First-principles data

At the PET-MAD-S 1.6 (machine-learned potential) level, Mg3Pb4S7 [R-3m] (at 6 GPa) shows a cell volume per atom of 20.9 Å³/atom.
According to PBEsol+U, GdO2 [P42/mnm] has an electronic density of states near the Fermi level (within about 0.2 eV) of 0.887 states/eV per atom, a spin polarisation near the Fermi level of 99.98 %, a largest single-site spin moment (m_max) of 6.822 μB and an E − E(C2/m) of 464.1 meV/atom.
According to vdW-DF-C09, PdAuSn [F-43m] has a calculated band-gap energy of 0.00 eV.
According to r2SCAN, Ba3SrNi2Sb2O12 [P-4m2] (on the lattice of Ba3SrNi2Bi2O12) has an avg. NN distance rNN of 2.183 angstrom and a mean distance between the antimony site and the 6 closest atoms of 2.013 angstrom.
At the MS-B86bl level, Ta₄Au [Fmmm] (under biaxial strain of +1.6% in the (001) plane, other dimensions fixed) shows an electronic density of states near the Fermi level (within about 0.2 eV) of 0.962 states/eV per atom.
According to optB88-vdW, cubic perovskite SrNbO₃ (biaxially strained by +1% in the (001) plane) has an electronic density of states near the Fermi level (within about 0.2 eV) of 0.251 states/eV per atom.
According to SCAN+rVV10, MgTaCoAu [P4mm] has a cell volume per atom of 15.2 Å³/atom.
At the vdW-DF2 level, TiNb₂Si₂C₅ [P3m1] (constrained to the ZrNb₂Si₂C₅ lattice) shows an electronic density of states near the Fermi level (within about 0.2 eV) of 0.424 states/eV per atom.
At the MN15-L level, Hf₂Sn [I4/mmm] (under biaxial strain of +3% in the (001) plane, other dimensions fixed) (remark: doubtful: the average over energy may be far from the value at the Fermi level itself, and can even change the other way) shows an electronic density of states near the Fermi level (within about 0.2 eV) of 0.473 states/eV per atom.
According to PBEsol, rock salt LiBr [Fm-3m] has a one-third of the trace of the high-frequency dielectric tensor of 3.573, an isotropically averaged refractive index n(λ → ∞) of 1.890 and a signed birefringence (nε − nω) of 0.000. When it is measured, the electronic permittivity is 3.17 and the refractive index is 1.752 (long-wavelength limit, n infinity).
According to MVS, BiSeBr [P21/m] has a calculated direct band gap of 2.346 eV. In the lab, BiSeBr (Pnma) shows a smallest direct gap of 1.54 eV (film, room-temperature photoluminescence peak).
According to GW (G0W0@PBE), CaMg₂Hg₃O₆ [C2/m] has a calculated direct band gap of 3.545 eV.